First-principles data

Within HSE06, GaInS2Se [Cm, #8] ((001) plane strained biaxially by +2.25%) is found to have a computed minimum direct band gap of 1.462 eV, a strain energy of 4.922 meV per atom and a ⟨σ_∥⟩ (tension positive) of 1.324 GPa.
Within HSE12, ordered Mg0.5Hg0.5S [R3m, #160] is found to have a computed minimum direct band gap of 2.018 eV.
VCa2AsO7 [Cm, #8] (uniaxial strain ε = +0.5% along [100]) was studied in DD-r2SCANH, where its computed minimum direct band gap equals 7.111 eV.
SnPbK2P2 [P3m1, #156] was studied in LDA, where its computed minimum direct band gap equals 0.716 eV.
Within HISS, Ruddlesden-Popper Sr2TiO4 [I4/mmm] (+4.5% shear strain between [100] and [001]) is found to have a computed minimum direct band gap of 4.364 eV.
HfGeO4 (hafnium germanate) [Cmmm, #65] was studied in HSE06, where its computed minimum direct band gap equals 3.392 eV.
Within r2SCAN, CdN6 [C2, #5] (pressure: 15 GPa) is found to have a computed minimum direct band gap of 1.880 eV.
Within GW (G0W0 from r2SCAN), MgNaBN2 [I-4m2, #119] is found to have a computed minimum direct band gap of 4.974 eV.
In the lab, MgTe (F-43m) shows a band gap of 3.5 eV (quoted in the Experimental column of Table 1). MgTe [Fm-3m] was studied in M06-SX, where its computed minimum direct band gap equals 3.322 eV.
Al2GaIn3As6 [Pmm2, #25] was studied in evGW@r2SCAN, where its computed minimum direct band gap equals 1.281 eV.
Within DD-RSH-CAM, ordered Sn0.75Ge0.25Se [Pm, #6] (uniaxial strain ε = -1.5% along [010]) is found to have a computed minimum direct band gap of 1.417 eV.
Within r2SCANh, ordered SrTa0.5Nb0.5F7 [Pm, #6] ((001) plane strained biaxially by -0.75%) is found to have a computed minimum direct band gap of 6.554 eV.
Within AM05, Al2SiS [I-42d, #122] is found to have a computed minimum direct band gap of 1.482 eV.
Within DD-RSH-CAM, Al2GaP2Sb [I-4m2, #119] (uniaxial strain ε = -2.4% along [001]) is found to have a computed minimum direct band gap of 1.671 eV.
FrAuS [Cmcm] was studied in r2SCAN+D3(BJ)-ATM, where its computed minimum direct band gap equals 1.693 eV.
Within HSE06, Sr2TiGeO6 [Fm-3m] is found to have a computed minimum direct band gap of 4.461 eV.